Calculated properties

Q: What does r2SCAN meta-GGA give for Si_Pd (site 1 of 2) in D022 NbPd₃ [I4/mmm, tetragonal] (3.7% Si)?
A: The density of states N(E) averaged over approximately EF ± 0.4 eV is 0.479 states/eV per atom.

Task: estimate the r2SCAN meta-GGA result for In_Hf in Hf₃Zn₃N [Fd-3m, cubic] (1 in 12).
Answer: density of states N(E) averaged over approximately EF ± 0.4 eV 0.511 states/eV per atom

Q: What does r2SCAN meta-GGA give for a (110)-oriented slab of Sr₃MgIn₂ (about 9 Å thick, with Al for the outermost In)?
A: The calculated bandgap is 0.00 eV.

Task: estimate the GW (G0W0@r2SCAN) result for Va_O⁰ in La₄Cu₄O₄SSe₃ [P4mm, tetragonal] (32-atom cell).
Answer: calculated energy separation between the highest filled and lowest empty states 1.741 eV

Q: What does r2SCAN meta-GGA give for Pd₆InSn [P-6m2, hexagonal]?
A: The mass density is 11.26 g cm⁻³, the average distance from each atom to its closest neighbor is 2.817 Å, the cell parameter a is 5.693 Å, the length of lattice vector c is 4.580 Å and the avg. distance from Pd to its 12 NNs is 2.832 Å.

Task: estimate the GGA-PBEsol result for Co_Cu in MgPd₂Cu [C2/m, monoclinic] (1 in 8).
Answer: density of states N(E) averaged over approximately EF ± 0.4 eV 0.345 states/eV per atom, spin polarisation of the electronic states near the Fermi level -31.18 %, total spin moment ms of the cell 2.049 Bohr magnetons and maximum spin magnetic moment on a single atom 1.973 Bohr magnetons

Q: What does PBEsol+SOC give for a neutral Ir-on-Na antisite in NaRaIrH6 [F-43m] (36-atom cell) (remark: doubtful: the moment doesn't fit the electron count, so bands are partly filled on this k-mesh)?
A: The total spin moment ms of the cell is 1.883 Bohr magnetons, the maximum spin magnetic moment on a single atom is 1.587 Bohr magnetons and the maximum magnitude of the site-projected orbital moment is 1.948 Bohr magnetons.

Q: What does GGA-PBEsol give for Mg_In in InFeB₂O₆ [R-3, rhombohedral] (1 in 7) (remark: not the ground state)?
A: The ΔE_sub is -1.28 eV.

Q: What does HSE06 hybrid DFT give for a (11-20)-oriented surface of TiIrPt [P6₃/mmc, hexagonal] (8.7 Å film)?
A: The calculated bandgap is 0.00 eV.

Task: estimate the r2SCAN meta-GGA result for BaHfAs₂ [R-3m, rhombohedral].
Answer: density of states N(E) averaged over approximately EF ± 0.4 eV 0.148 states/eV per atom

Q: What does GGA-PBEsol give for a (11-20)-oriented slab of HfZrBiSb (about 10 Å thick, with Sn for the outermost Bi)?
A: The density of states N(E) averaged over approximately EF ± 0.2 eV is 0.707 states/eV per atom.

Q: What does MACE-MPA-0 (machine-learned potential) give for CaNi2Ga2 [I4/mmm]?
A: The ΔEf is -0.39 eV/atom.

Task: estimate the MACE-MPA-0 (machine-learned potential) result for Y₃Ir₂NiAl₃ [P-62m, hexagonal].
Answer: ΔEf -0.80 eV/atom

Q: What does DFT-LDA give for In2Al3Sb5 [I-4m2]?
A: The hole effective mass (harmonic mean over directions) is 0.088 mₑ.

Q: What does DFT-LDA give for a (100) film of YInGaN3 (about 11 Å thick (on the ordered crystal's own axes))?
A: The calculated direct gap Eg,dir is 1.446 eV.

In experiments on V2AlC (P63/mmc), a = 2.918 Å (powder, X-ray diffraction).
Task: estimate the GGA-PBEsol result for 211 MAX phase vanadium aluminum carbide.
Answer: cell parameter a 2.880 Å and length of lattice vector c 13.02 Å

Task: estimate the HSE06 hybrid DFT result for Bi_Sn (next to 3 Cu and 3 Ni) in Ni₂AuCuSn₄ [P-3m1, trigonal] (1 in 16).
Answer: ΔE_sub 0.27 eV

Q: What does HSE12s give for the (100) surface of Ir3Co [Imm2] (8.1 Å film)?
A: The calculated bandgap is 0.00 eV.

Q: What does r2SCAN+SOC give for a (100)-oriented surface of MgAuZn₂ [I-4m2, tetragonal] (6.1 Å film)?
A: The E_vac − EF is 4.09 eV.

Task: estimate the HSE06 hybrid DFT result for Fe₂Pd₈Sb [C2/m, monoclinic].
Answer: calculated bandgap 0.00 eV

Task: estimate the PET-MAD-S 1.6 (machine-learned potential) result for Nb_Ti (next to 6 N) in TiMoCN [P-3m1, trigonal] (1 in 8).
Answer: ΔE_sub 1.47 eV

Q: What does HSE06 hybrid DFT give for vanadium incorporated on the Ni sublattice in barium nickelate [P6₃mc, hexagonal] (1 in 6) (remark: doubtful)?
A: The calculated largest spacing between adjacent energy levels near the Fermi level is 1.533 eV.

Q: What does GGA-PBEsol give for the (101) surface of FeIr3Ga2 [P4/mmm] (5.7 Å film)?
A: The density of states N(E) averaged over approximately EF ± 0.2 eV is 0.552 states/eV per atom, the spin polarisation of the electronic states near the Fermi level is -19.06 % and the maximum spin magnetic moment on a single atom is 3.043 Bohr magnetons.

Task: estimate the PBEsol+U result for Ga2AlAs3 [P3m1].
Answer: calculated largest spacing between adjacent energy levels near the Fermi level 0.720 eV and calculated energy separation between the highest filled and lowest empty states 0.720 eV

Task: estimate the r2SCAN meta-GGA result for Va_S⁰ (next to 6 Sr) in Sr₂YS₃ [P-3m1, trigonal] (24-atom cell).
Answer: average displacement of first-nearest-neighbor atoms away from the defect site -0.004 Å and largest displacement of a host atom 0.018 Å

Task: estimate the r2SCAN meta-GGA result for Cl_S (site 2 of 3) in Pb₈S₇Se [Cmmm, orthorhombic] (1 in 14) (remark: doubtful).
Answer: ΔE_sub -0.15 eV

Q: What does r2SCAN meta-GGA give for Sc₂Au₄ZnGa [R-3m, rhombohedral]?
A: The cell parameter a is 4.630 Å, the length of lattice vector c is 22.68 Å, the mass density is 11.98 g cm⁻³, the average distance from each atom to its closest neighbor is 2.806 Å and the smallest interatomic separation is 2.783 Å.

Task: estimate the r2SCAN meta-GGA result for Sn_Ga (next to 12 Ga) in HfGa₇ [Fm-3m, cubic] (1 in 28).
Answer: density of states N(E) averaged over approximately EF ± 0.4 eV 0.453 states/eV per atom

Q: What does HSE06 hybrid DFT give for Au_Cu (site 1 of 2) in Ag₃Cu₄ [R3, rhombohedral] (1 in 16) (remark: doubtful: it includes the strain energy of another functional's geometry)?
A: The ΔE_sub is -0.34 eV.

Task: estimate the HISS result for a neutral Si vacancy (site 5 of 5) in Ti3Si5C8 [Pm] (32-atom cell) (remark: doubtful: the cell, or its vacuum, may be too small for this result).
Answer: calculated largest spacing between adjacent energy levels near the Fermi level 1.487 eV and calculated energy separation between the highest filled and lowest empty states 1.487 eV

Task: estimate the r2SCAN+SOC result for a (10-11)-oriented surface of Pt₇Ag₆ [R-3m, rhombohedral] (4.5 Å film).
Answer: calculated bandgap 0.00 eV

Q: What does DFT-LDA give for a neutral Ba vacancy (site 2 of 2) in Ba3Sn2BiO9 [P-3m1] (30-atom cell, from the pure elements) (remark: doubtful: it includes the strain energy of another functional's geometry)?
A: The ΔEf is 8.38 eV.